DFT results

* MgZnO2 (space group No. 123), (110) facet, 6.4 Å film: HSE06@PBE electron affinity 2.93 eV
* SnSi5 (space group No. 156), (11-20) facet, 8.0 Å film, hydrogen-capped: revTPSS electron affinity 3.59 eV
* rock-salt AgCl, (001) facet, 5.4 Å film: PW91 electron affinity 4.33 eV; vs observed: AgCl (Fm-3m): electron affinity 3 eV
* hexagonal La2O3 (space group P-3m1), (11-20) surface, 9.8 Å film: PBE electron affinity 1.21 eV; vs observed: La2O3 (P-3m1): electron affinity 1.9 eV
* wurtzite InAs (space group P63mc), (10-10) surface, 14.9 Å film: HSE03 electron affinity 4.17 eV; vs observed: InAs (F-43m): electron affinity 4.9 eV (300 K)
* HfO2 (space group No. 137), (100) facet, 3.6 Å film: r²SCAN+D3(BJ)-ATM electron affinity 1.96 eV; vs observed: HfO2 (phase not stated): electron affinity 2.7 eV
* TiS2 (space group No. 122), (110) facet, 5.7 Å film: PBE electron affinity 5.39 eV
* K2TiF6 (space group P-3m1), (10-10) surface, 4.9 Å film: PBEsol electron affinity 2.31 eV
* HfSSe (space group Cm), sheet, 1 layer: PBEsol electron affinity 5.06 eV
* 2H-WTe2, isolated sheet, 4 layers: LDA electron affinity 4.01 eV
* In3Ga3Se5Te (space group No. 8), isolated sheet, 1 layer: PBE+D3(BJ) (remark: doubtful) electron affinity 4.01 eV
* Ag5Cl3Br2 (space group No. 71), (100) facet, 5.9 Å film: LDA electron affinity 5.32 eV
* Ga2AlP2Sb, (11-20)-oriented film, about 8 Å thick (on the ordered crystal's own axes), with Bi for the outermost Sb: TPSS electron affinity 3.90 eV
* Sb3InGa2Se6Te3, isolated sheet: r²SCAN+rVV10 (remark: doubtful) electron affinity 4.19 eV
* BiSbTe3 (space group No. 10), isolated sheet, 1 layer: HSE06@PBE electron affinity 4.03 eV
* beta-Ga2O3, (100) facet, 17.9 Å film: PBE0@PBE electron affinity 4.04 eV; vs observed: electron affinity 4 eV (single crystal, (100) face, photoemission spectroscopy)
* BVS4 (space group No. 82), (100) facet, 10.1 Å film: PBE electron affinity 5.13 eV
* InGa5N6 (space group No. 157), (10-10) facet, 9.7 Å film: PBEsol electron affinity 4.54 eV
* In2AlPAs2 (space group No. 8), (010) facet, 4.1 Å film: RPBE electron affinity 3.39 eV
* zinc-blende SiGe, (110) facet, 6.0 Å film, hydrogen-capped: HSE06@PBE electron affinity 2.91 eV
* ZrSnS2Se2 (space group No. 6), isolated sheet, 2 layers: HSE06 (remark: doubtful) electron affinity 6.18 eV
* CdZnSe2 (space group No. 8), (010) facet, 10.3 Å film: PBEsol electron affinity 4.15 eV
* α-PtO2 (space group No. 164), isolated sheet, 2 layers: HSE03 electron affinity 5.21 eV
* Ge2STe (space group No. 8), (010) facet, 4.0 Å film: MS2 electron affinity 4.03 eV